How well do first-principles methods describe massicot (PbO)?

Formation energy: calculated: SCAN+rVV10 -1.211 eV/atom; SevenNet-l3i5+D3(BJ) (machine-learned potential) -1.146 eV/atom; PBE+D3(BJ) -1.133 eV/atom; HSE06+D3 -1.043 eV/atom; LDA -1.393 eV/atom; PBE+D3 -1.1 eV/atom; r2SCAN+rVV10 -1.267 eV/atom; rVV10 -1.234 eV/atom; rev-vdW-DF2 -1.181 eV/atom; GGA-PBEsol -1.098 eV/atom; vdW-DF-cx -1.137 eV/atom; HSEsol -1.061 eV/atom; r²SCAN -1.237 eV/atom; r2SCAN+D3(BJ) -1.289 eV/atom | experiment: -218 kJ/mol, or -1.13 eV/atom (formation enthalpy, 298 K, yellow form); -217.3 kJ/mol, or -1.126 eV/atom (formation enthalpy, massicot (yellow), 298.15 K); -217 kJ/mol, or -1.12 eV/atom (formation enthalpy, yellow, 298 K)
Density: calculated: vdW-DF3-opt2 9.43 g/cm³; optB86b-vdW 9.49 g/cm³; PBE+D3(BJ) 9.533 g/cm³; r²SCAN 9.04 g/cm³; GGA-PBEsol 9.56 g/cm³; r2SCAN+D3(BJ) 9.561 g/cm³; HSEsol 9.47 g/cm³; rVV10 9.278 g/cm³; vdW-DF-cx 9.74 g/cm³; r2SCAN+rVV10 9.64 g/cm³; rev-vdW-DF2 9.33 g/cm³; HSE06+D3 10.02 g/cm³ | experiment: 9.641 g/cm³ (massicot (β), X-ray density); 9.6 g/cm³ (β, orthorhombic (massicot)); 9.642 g/cm³ (orthorhombic)
Bulk modulus: calculated: r2SCAN+D3(BJ) 28.25 GPa; rev-vdW-DF2 25.4 GPa; r²SCAN 20 GPa; r2SCAN+rVV10 29 GPa | experiment: 23 GPa (massicot (β-PbO), 298 K, isothermal); 22.7 GPa (massicot, single crystal, isothermal, single-crystal XRD compression)
Volume: calculated: GGA-PBEsol 19.39 Å³/atom; r²SCAN 20.5 Å³/atom; PET-OMAD-S+D3(BJ) (machine-learned potential) 17.65 Å³/atom; LDA 18.19 Å³/atom; HSE06+D3 18.48 Å³/atom; HSEsol 19.56 Å³/atom; optB86b-vdW 19.53 Å³/atom; MACE-MPA-0+D3(BJ) (machine-learned potential) 19.39 Å³/atom; rVV10 19.97 Å³/atom; vdW-DF-cx 19.02 Å³/atom; r2SCAN+rVV10 19.22 Å³/atom; revPBE+D3(BJ) 19.17 Å³/atom; vdW-DF2 22.59 Å³/atom; optB88-vdW 19.87 Å³/atom | experiment: 19.22 Å³/atom (diffraction); 19.30 Å³/atom (diffraction); 19.08 Å³/atom (diffraction)
Static dielectric constant: calculated: r2SCAN and r2SCAN+rVV10 75.1; r2SCAN+rVV10 75.1; GGA-PBEsol 54.6; r²SCAN 47.4 | experiment: 25.9 (β-PbO massicot, orthorhombic); 35 (powder, 300 K, dielectric measurement)
Band gap: calculated: PBE+D3 1.88 eV; HSE06 2.95 eV; r2SCAN+D3(BJ) 2.45 eV; LAK 2.52 eV; rSCAN 2.51 eV; GGA-PBEsol 1.98 eV; r²SCAN 2.47 eV; PBE+D3(BJ) 1.99 eV; TASK 3.34 eV; G0W0 with spin-orbit coupling 3.06 eV; mBJ 2.85 eV; revTPSS 2.01 eV; GW (G0W0 from r2SCAN) 2.62 eV; LDA 1.96 eV | experiment: 2.8 eV (massicot); 2.67 eV (orthorhombic, 300 K, indirect); 2.7 eV (at an unstated temperature)